Computed values

| crystal | symmetry | system | functional | remark | result | observed |
|---|---|---|---|---|---|---|
| BiCuS2 | C2/m | - | r2SCAN+D4 | - | computed energy band gap 0.63 eV | BiCuS2 (Pnma): band gap = 1.65 eV |
| Ca4Ag7Co15Mn6O42 | P3, No. 143 | - | r2SCAN+U+rVV10 | - | modulus of elasticity in shear 35 GPa; Young's modulus of elasticity 95 GPa | - |
| alpha′-P4Se3 | - | (112) surface plane | r2SCAN+rVV10 | - | surface energy per unit area 0.15 J/m² | - |
| Mg13Hg4Al12 | I-43m, No. 217 | - | r2SCAN | - | density ρ 4.15 g/cm3; energy above the convex hull of competing phases 114 meV per atom; cohesive energy of the solid 2.30 eV per atom; D(EF) 0.27 per eV per atom | - |
| LiGe10MoTe8Se4 | P3m1, No. 156 | - | r2SCAN+rVV10 | the magnetic order is undecided | energetic preference for ferromagnetism over the lowest-lying alternative ordering -1 meV per magnetic atom | - |
| SrInI2F | P4/nmm | - | optB86b-vdW | - | density ρ 5.22 g/cm3; energy above the convex hull of competing phases 47 meV per atom | - |
| Y6V5SiO24 | I-4m2, No. 119 | - | r2SCAN+U | - | modulus of elasticity in shear 52 GPa; Young's modulus of elasticity 138 GPa | - |
| PdGaF7 | C2/c, No. 15 | - | r2SCAN+rVV10 | - | incompressibility 37 GPa | - |
| MgZnGa2Al2Te2Se6 | C2, No. 5 | - | r2SCAN+rVV10 | - | cell volume per atom 26.0 Å³/atom | - |
| RuIrZn6 | Cmcm, No. 63 | - | r2SCAN | - | ΔHf -0.21 eV per atom | - |
| MgZnTa4O12 | Cmmm, No. 65 | - | HSE06 | - | cell volume per atom 11.4 Å³/atom | - |
| Nb4VBi2 | I4/mmm, No. 139 | - | r2SCAN | - | incompressibility 57 GPa | - |
| Li4Sr2LuAlSiN6 | Cm, No. 8 | - | HSEsol | - | total magnetic moment per atom 0.00 μB per atom | - |
| defect pyrochlore CsTaTeO6 | Imma, No. 74 | elements: metals | r2SCAN | - | formation energy E_f of the most favorable swap defect between two different elements 0.16 eV | - |
| Ti4NiAg4 | I4/mmm, No. 139 | - | r2SCAN | - | density ρ 7.71 g/cm3; energy above the convex hull of competing phases 16 meV per atom; cohesive energy of the solid 3.98 eV per atom; D(EF) 0.54 per eV per atom | - |
| Zn5Ga10Se12S8 | I-4, No. 82 | - | r2SCAN+rVV10 | - | incompressibility 52 GPa | - |
| Ir2TaGa | I4/mmm, No. 139 | - | r2SCAN | - | incompressibility 278 GPa | - |
| Hg35CdO35(O3) | P1, No. 1 | - | HSE06 | - | computed energy band gap 2.26 eV | - |
| LaSc2GaN4 | I-42m, No. 121 | - | r2SCAN | - | ΔHf -1.33 eV per atom | - |
| WMoO6 | P3, No. 143 | - | r2SCAN | - | incompressibility 47 GPa | - |
| UCo2B2 | I4/mmm, No. 139 | (116) surface plane, non-spin-polarized | PBEsol | - | work function φ 3.71 eV | - |
| Ti4Mo3Co | R-3m, No. 166 | (11-26) surface plane | r2SCAN | - | surface energy per unit area 2.37 J/m² | - |
| Hf2WC3 | P6_3/mmc, No. 194 | (10-10) surface plane | r2SCAN | - | work function φ 3.81 eV | - |
| NbAgHg | Cmme, No. 67 | - | r2SCAN | - | total magnetic moment per atom 0.00 μB per atom | - |
| Lu3Pd | Pnma, No. 62 | (110) surface plane | r2SCAN+rVV10 | - | work function φ 3.59 eV | - |
| Ta2Nb2Ge2C3 | P-3m1, No. 164 | - | r2SCAN | - | modulus of elasticity in shear 132 GPa; Young's modulus of elasticity 329 GPa | - |
| CoSc2HfO6 | Ibca | - | r2SCAN+U | - | incompressibility 182 GPa | - |
| VRe4B3 | I4/mcm, No. 140 | - | r2SCAN | - | ΔHf -0.30 eV per atom | - |
| CaGe2O5 | Pbca, No. 61 | - | HSE06 | - | computed smallest valence-to-conduction band separation at the same k-point 4.34 eV | - |
| Sn2Ta2O7 | P1 | - | r2SCAN+rVV10 | - | modulus of elasticity in shear 48 GPa; Young's modulus of elasticity 120 GPa | - |
| paralstonite BaCa(CO3)2 | - | - | r2SCAN | - | incompressibility 66 GPa | bulk modulus = 60 GPa (alstonite, earlier experiment) |
| NiTi2O5 | Cmcm, No. 63 | - | HSE06 | - | maximum atomic magnetic moment μ_max 1.69 μB; saturation magnetization 0.00 T; energetic preference for ferromagnetism over the lowest-lying alternative ordering -2 meV per magnetic atom | - |